{"compound": "GePt8Si3", "space_group": "Pm, #6", "method": "PW91", "average DOS within approximately ±0.4 eV of the Fermi level [states/eV per atom]": 0.167}
{"compound": "SC16 gallium(III) arsenide", "method": "DFT (PBEsol)", "a-axis lattice constant [Å]": 6.929, "ρ [g cm⁻³]": 5.775, "avg. NN distance rNN [Å]": 2.426, "minimum first-shell distance around As [Å]": 2.426, "maximum distance from As to its first-shell neighbors [Å]": 2.498, "experiment": "GaAs (phase not stated): density = 5.34 g/cm³ (single crystal, 4 K)"}
{"compound": "LiTiWO5", "space_group": "Amm2", "system": "-1.5% uniaxial strain along [001]", "method": "DFT (PBEsol)", "maximum distance from O to its first-shell neighbors [Å]": 2.136, "average lateral strain [%]": 0.424}
{"compound": "hafnium zirconium sulfide (HfZrS4)", "system": "atomically thin sheet, +2% biaxial strain in its plane", "method": "HSE06@PBE", "ionization energy [eV]": 7.00}
{"compound": "CNSc2", "space_group": "P4/mmm, #123", "method": "DFT (PBE)", "E_f [eV atom⁻¹]": -1.03}
{"compound": "MoS3SeW", "space_group": "P3m1, #156", "system": "-1.5% biaxial strain in the (0001) plane, other dimensions held", "method": "HSE06@PBE", "calculated energy band gap [eV]": 1.21}
{"compound": "FePd", "space_group": "P3m1", "method": "PET-OMat-S (machine-learned potential)", "softest optical mode frequency at q = 0 (negative if unstable) [cm-1]": -68.81}
{"compound": "HfSn2S2Se4", "space_group": "P3m1", "method": "rev-vdW-DF2", "E_f [eV atom⁻¹]": -0.73}
{"compound": "BiCuSeTe", "space_group": "Pmc2_1, #26", "system": "+2% biaxial strain in the (100) plane", "method": "DFT (PBE)", "total energy per atom referenced to zero strain [meV atom⁻¹]": 2.803, "mean in-plane stress (negative in compression) [GPa]": 0.823}
{"compound": "delafossite CuInO2", "space_group": "R-3m", "system": "-1% biaxial strain in the (0001) plane", "method": "DFT (PBEsol)", "softest optical mode frequency at q = 0 (negative if unstable) [cm-1]": 125.1}
{"compound": "GeMoSi5W2", "space_group": "Cm, #8", "method": "SevenNet-l3i5 (machine-learned potential)", "remark": "without LO-TO splitting", "highest phonon wavenumber at q = 0 (without LO–TO splitting) [cm-1]": 468}
{"compound": "thortveitite-type magnesium pyroarsenate", "space_group": "C2/m, #12", "method": "PBE0", "calculated Eg^dir [eV]": 5.887}
{"compound": "hafnium tungsten titanium oxide (HfWTi2O8)", "space_group": "Pmm2, #25", "system": "+1.5% biaxial strain in the (001) plane", "method": "DFT-LDA", "calculated energy band gap [eV]": 0.00}
{"compound": "platinum palladium silicide (PtPdSi2)", "space_group": "P2_1/m, #11", "method": "DFT-LDA", "average DOS within approximately ±0.2 eV of the Fermi level [states/eV per atom]": 0.237}
{"compound": "GeSi11", "space_group": "Cm", "system": "+2.4% biaxial strain in the (001) plane", "method": "PET-MAD-S 1.6 (machine-learned potential)", "average volume per atom [A^3/atom]": 21.0}
{"compound": "Ce2STe", "space_group": "P4/mmm, #123", "method": "PET-OMat-S (machine-learned potential)", "average volume per atom [A^3/atom]": 28.4}
{"compound": "Co-Au-Cu compound CoAu2Cu3", "space_group": "P2/m, #10", "method": "EAM (force field)", "average volume per atom [A^3/atom]": 13.5}
{"compound": "Ca2NiAl3O8", "space_group": "P21", "method": "r2SCAN meta-GGA", "calculated gap between occupied and unoccupied bands at the sampled k-points (may overestimate the band gap, reported as 0 below 0.1 eV) [eV]": 1.57}
{"compound": "Nb-W-Mo compound NbW2Mo3", "space_group": "C2/m, #12", "system": "-0.8% biaxial strain in the (010) plane", "method": "PET-MAD-S 1.6 (machine-learned potential)", "average volume per atom [A^3/atom]": 16.0}
{"compound": "indium gallium aluminum oxide (In2GaAlO6)", "space_group": "Cm, #8", "method": "SevenNet-0 (machine-learned potential)", "average volume per atom [A^3/atom]": 12.3}
{"compound": "Cs2F3I3Pt", "space_group": "Fmm2, #42", "method": "PBE0", "calculated energy band gap [eV]": 1.96}
{"compound": "niobium metal", "space_group": "Im-3m, #229", "method": "CHGNet 0.3.0 (machine-learned potential)", "average volume per atom [A^3/atom]": 18.5, "experiment": "volume = 17.98 Å³/atom (diffraction)"}
{"compound": "zinc blende molybdenum mononitride", "method": "DFT (PBEsol)", "E_f [eV atom⁻¹]": -0.18, "experiment": "MoN (phase not stated): formation enthalpy = -70 kJ/mol, or -0.363 eV/atom"}
{"compound": "HfTiZr2O8", "space_group": "I-42m", "system": "-0.75% uniaxial strain along [001]", "method": "PET-OMat-S (machine-learned potential)", "average volume per atom [A^3/atom]": 11.2}